Simulation summary

CHGNet 0.3.0 (machine-learned potential) gives In2MnFeO6 in P-6m2 a lowest zone-centre optic mode frequency (negative when imaginary) of 67.90 cm⁻¹.

DFT (PBEsol) predicts that Li₄SrN₂ in I4₁/amd (-1% (001) biaxial strain) has a me* of 0.28 m0.

r2SCAN meta-GGA gives R-phase BiFeO₃ (+1.5% (0001) biaxial strain) a cell volume per atom of 12.7 Å3/atom. Experimentally, unstrained BiFeO3 (R3c) has a volume of 12.36 Å³/atom (296 K, diffraction).

DFT (PBEsol) gives TaNbN₂ in P6̄m2 (remark: without LO-TO splitting) a maximum zone-center phonon frequency (no LO-TO splitting) of 618 cm⁻¹.

GFN1-xTB (tight binding) predicts that SbGa4P3As2 in R3m (remark: without LO-TO splitting) has a maximum zone-center phonon frequency (no LO-TO splitting) of 331 cm⁻¹.

DFT-LDA predicts that TaNb₃As₂Bi₂ in Pmm2 (+1.5% [001] uniaxial strain) has a cell volume per atom of 19.7 Å3/atom.

DFT-LDA predicts that a sheet of TiCl3 has a work function φ of 5.35 eV.

r2SCAN meta-GGA predicts that Bi₂MnAlO₆ in Amm2 has a net spin moment of 0.40 μB per atom.

DFT (PBE) predicts that SiO₂ in P6₄22 (+3% (0001) biaxial strain) has a cell volume per atom of 14.3 Å3/atom. Measurements on unstrained SiO2 (P6222) find a volume of 13.23 Å³/atom (diffraction).

LAK gives a 2D sheet of Ga₈Te₂Se₅S (remark: doubtful) an ionisation energy of 5.78 eV.

rev-vdW-DF2 gives GaBS₂ in P6̄m2 (+2.4% (0001) biaxial strain) a strain energy per atom of 12.13 meV per atom and a mean biaxial stress (tension positive) of 4.577 GPa.

LDA (VWN) gives MoPtSe4 in P-6m2 an electronic DOS in a window of about ±0.2 eV centered on the Fermi energy of 0.570 states/eV per atom.

DFT (PBE) predicts that K5AgSe3 in P-62m has a me* of 0.27 m0.

DFT (PBE) gives RuNbO₄ in Cmmm (+1.2% [100] uniaxial strain) an electronic DOS in a window of about ±0.2 eV centered on the Fermi energy of 0.724 states/eV per atom.

DFT-LDA predicts that TaMo₂CN₂ in P6̄m2 has a calculated VBM–CBM gap of 0.00 eV.

DFT (PBE) predicts that Mo₆IrAu in Pm3̄ (+3% (110) biaxial strain) has a cell volume per atom of 16.3 Å3/atom.

TPSS gives face-centered cubic Ta an electronic DOS in a window of about ±0.2 eV centered on the Fermi energy of 1.224 states/eV per atom and a ⟨vF⟩ of 5.558 10⁵ m/s.

DFT (PBEsol) predicts that 2H-AgAlO₂ (+0.5% (0001) biaxial strain) has a me* of 0.50 m0.

GFN1-xTB (tight binding) predicts that rhombohedral WS₂ (P = 0.5 GPa) (remark: without LO-TO splitting) has a maximum zone-center phonon frequency (no LO-TO splitting) of 446 cm⁻¹. In experiments on WS2 (P63/mmc) at ambient pressure, the highest zone-centre phonon is 438.3 cm⁻¹ (powder, 300 K, infrared reflectance).

DFT (PBEsol) gives B2 MgSc (-0.8% [110] uniaxial strain) an electronic DOS in a window of about ±0.2 eV centered on the Fermi energy of 1.230 states/eV per atom, a ⟨vF⟩ of 3.148 10⁵ m/s, a strain energy per atom of 0.333 meV per atom and a σ (uniaxial, tension positive) of -0.546 GPa.

HSE06 hybrid DFT predicts that AlNbO4 in P-4m2 has a calculated lowest direct bandgap of 3.601 eV.

MACE-MPA-0 (machine-learned potential) gives Al2AsSb in P-4m2 a bulk elastic modulus of 60 GPa.

LAK gives Sc₂YGa₂N₅ in R3m a hole eff. mass (directional harmonic avg.) of 0.728 m0.

DFT (PBE) gives Ag₂Cu₂OS in Cmm2 (uniaxially strained by -3% along [100], zero transverse strain) a me* of 0.61 m0.

PET-OMat-S (machine-learned potential) gives CrTiCN in R3m (+1% (0001) biaxial strain) (remark: not the ground state) a strain energy per atom of 2.780 meV per atom and a mean biaxial stress (tension positive) of 4.789 GPa.

DFT (PBE) predicts that Mg₂CuZnO₄ in P4mm (cell parameters taken from Mg₂CdZnO₄) has an average distance from each atom to its closest neighbor of 2.207 Å and an average Cu-site bond length (6 nearest neighbors) of 2.224 Å.

DFT (PBE) predicts that Cu₃VSe₂S₂ in Cmm2 (-1.2% (010) biaxial strain) has a cell volume per atom of 20.9 Å3/atom.

MACE-MPA-0 (machine-learned potential) gives Al2SbP in R-3m a formation enthalpy of -0.14 eV atom⁻¹.

PW91 predicts that Ge₂N₂O in Cmc2₁ (+0.5% (001) biaxial strain) has a me* of 0.33 m0.

r²SCAN+rVV10 gives Ge2InSbTe5 in R3m a formation enthalpy of -0.15 eV atom⁻¹.

RPBE+U gives SrTiO₃ in P4mm (cell parameters taken from BaTiO₃) a calculated lowest direct bandgap of 3.160 eV. Experiment gives unstrained SrTiO3 (cubic perovskite) a smallest direct gap of 3.75 eV (298 K, Gamma-Gamma).

PET-OMAD-S (machine-learned potential) predicts that LiAu₂Sb₂ in I4/mmm has a lowest zone-centre optic mode frequency (negative when imaginary) of -143.4 cm⁻¹.